DFT results

Mg2Cd3S3Se2 (R3m), -3% biaxial strain in the (0001) plane; HSE06 hybrid DFT (remark: without LO-TO splitting); ω_max(Γ) 376 cm⁻¹
BeZn4Se3Te2 (Imm2); PET-OMat-S (machine-learned potential) (remark: without LO-TO splitting); ω_max(Γ) 471 cm⁻¹
Y2PSb (P4/mmm); MACE-MPA-0 (machine-learned potential) (remark: without LO-TO splitting); ω_max(Γ) 208 cm⁻¹
Ra2ZrSnO6 (Fm-3m); r2SCAN meta-GGA (remark: without LO-TO splitting); ω_max(Γ) 734 cm⁻¹
In5GaAs3PSb2 (P1); r2SCAN meta-GGA (remark: without LO-TO splitting); ω_max(Γ) 304 cm⁻¹
BaVPO6 (P312); GGA-PBEsol (remark: without LO-TO splitting); ω_max(Γ) 764 cm⁻¹
Nb2CuCS2 (P3m1); GGA-PBEsol (remark: without LO-TO splitting); ω_max(Γ) 642 cm⁻¹
ordered Sn0.25Ge0.125Si0.625 (P3m1); GGA-PBEsol (remark: without LO-TO splitting); ω_max(Γ) 449 cm⁻¹
Al3CoNi2 (P4/mmm); PET-OMat-S (machine-learned potential) (remark: without LO-TO splitting); ω_max(Γ) 350 cm⁻¹
HfPbSe3Te (P3m1), +0.8% biaxial strain in the (0001) plane; r2SCAN+D3(BJ) (remark: without LO-TO splitting); ω_max(Γ) 200 cm⁻¹
Ti3MoIr2 (Cmmm), +0.5% biaxial strain in the (001) plane; GGA-PBEsol (remark: without LO-TO splitting); ω_max(Γ) 293 cm⁻¹
Sr3Hf2PbO9 (P-3m1); GGA-PBEsol (remark: without LO-TO splitting); ω_max(Γ) 835 cm⁻¹
CrSn2 (P6222); GGA-PBEsol (remark: not the ground state; without LO-TO splitting); ω_max(Γ) 190 cm⁻¹
Ca2Au3Si (R-3m), on the lattice of Ca2Pd3Si; MACE-MPA-0 (machine-learned potential) (remark: without LO-TO splitting); ω_max(Γ) 274 cm⁻¹
CdZn4S4Te (R3m); GGA-PBEsol (remark: without LO-TO splitting); ω_max(Γ) 334 cm⁻¹
Ta2Pd3Ag (P4mm); MACE-MPA-0 (machine-learned potential) (remark: without LO-TO splitting); ω_max(Γ) 194 cm⁻¹
PtTe (R3m); SevenNet-0 (machine-learned potential) (remark: without LO-TO splitting); ω_max(Γ) 159 cm⁻¹; vs experiment: PtTe (R-3m): highest zone-centre phonon 185.1 cm⁻¹ (film, Raman)
Ca2LaTaO6 (R-3); GAM (remark: without LO-TO splitting); ω_max(Γ) 716 cm⁻¹
CdAlSbSe (R3m); GGA-PBEsol (remark: without LO-TO splitting); ω_max(Γ) 336 cm⁻¹
VMoPtNi (Pmmm); GGA-PBEsol (remark: without LO-TO splitting); ω_max(Γ) 255 cm⁻¹
Mg3N2 (magnesium nitride) (P63/mmc), -0.75% biaxial strain in the (0001) plane; r2SCAN meta-GGA (remark: without LO-TO splitting); ω_max(Γ) 680 cm⁻¹
KBa2TaO5 (Immm); r2SCAN meta-GGA (remark: without LO-TO splitting); ω_max(Γ) 685 cm⁻¹
rocksalt hafnium nitride (Fm-3m), +1.8% shear strain between [001] and [110]; vdW-DF3-opt2 (remark: without LO-TO splitting); ω_max(Γ) 495 cm⁻¹
ZnAsSe2S (P-1); r2SCAN+D3(BJ) (remark: without LO-TO splitting); ω_max(Γ) 406 cm⁻¹